DFT results

Task: estimate the r2SCAN result for NiPd3Al4 intermetallic (P4/mmm).
Answer: volume per atom 14 Å³ per atom

Task: estimate the r2SCAN+rVV10 result for CH3NdO7S (P43).
Answer: volume per atom 11 Å³ per atom
When it is measured, the volume is 10.93 Å³/atom (293 K, diffraction).

Task: estimate the r2SCAN+rVV10 result for tin tantalum telluride (SnTaTe2) (P6_3/mmc).
Answer: volume per atom 28 Å³ per atom

Q: What does r2SCAN+rVV10 give for CsAgS (Cmcm)?
A: The volume per atom is 32 Å³ per atom.

Q: What does r2SCAN give for yttrium cobalt phosphide (YCo2P2) (I4/mmm)?
A: The volume per atom is 14 Å³ per atom.

Q: What does r2SCAN+U+rVV10 give for cobalt manganese oxide (CoMn5O12) (C2/m)?
A: The volume per atom is 10 Å³ per atom.

Q: What does r2SCAN give for copper gold indium sulfide (Cu2AuInS4) (I-42m)?
A: The volume per atom is 20 Å³ per atom.

Q: What does r2SCAN+U give for radium plutonium oxide (Ra2Pu2O7) (Imma)?
A: The volume per atom is 18 Å³ per atom.

Task: estimate the r2SCAN result for BaAu6Al4 intermetallic (P1).
Answer: volume per atom 20 Å³ per atom

Task: estimate the r2SCAN+rVV10 result for Br6Fr2KSb (Fm-3m).
Answer: volume per atom 40 Å³ per atom

Task: estimate the r2SCAN+rVV10 result for KLiHg2I6 (R-3).
Answer: volume per atom 40 Å³ per atom

Task: estimate the r2SCAN result for VAuGa intermetallic (P2_1/m).
Answer: volume per atom 16 Å³ per atom

Task: estimate the r2SCAN result for CuInO6Te (P4_2nm).
Answer: volume per atom 11 Å³ per atom

Task: estimate the r2SCAN result for Ag2AuPS4 (Fmm2).
Answer: volume per atom 22 Å³ per atom

Q: What does r2SCAN give for BaCa2LaIr (P4/mmm)?
A: The volume per atom is 38 Å³ per atom.

Q: What does r2SCAN give for titanium iron antimonide (Ti10FeSb5) (I422)?
A: The volume per atom is 18 Å³ per atom.

Task: estimate the r2SCAN result for cobalt aluminum silicide (Co4Al3Si) (P4/mmm).
Answer: volume per atom 11 Å³ per atom

Task: estimate the r2SCAN+U result for NaAcCoO4 (P21/m).
Answer: volume per atom 18 Å³ per atom

Q: What does r2SCAN+rVV10 give for BaEuAg2As2 (P-3m1)?
A: The volume per atom is 25 Å³ per atom.

Q: What does r2SCAN+rVV10 give for C6H14ClNO6 (P2_1)?
A: The volume per atom is 9 Å³ per atom.
Measurements on it find a volume of 9.44 Å³/atom (295 K, diffraction).

Q: What does r2SCAN give for HoMg2Cu9 intermetallic (P6_3/mmc)?
A: The volume per atom is 14 Å³ per atom.

Task: estimate the r2SCAN result for strontium iridium oxide (Sr3IrO6) (P1).
Answer: volume per atom 14 Å³ per atom

Q: What does r2SCAN give for Fe5CuAl6 intermetallic (Cmmm)?
A: The volume per atom is 13 Å³ per atom.

Q: What does r2SCAN+rVV10 give for Tl2O2BrCl (Pmm2)?
A: The volume per atom is 22 Å³ per atom.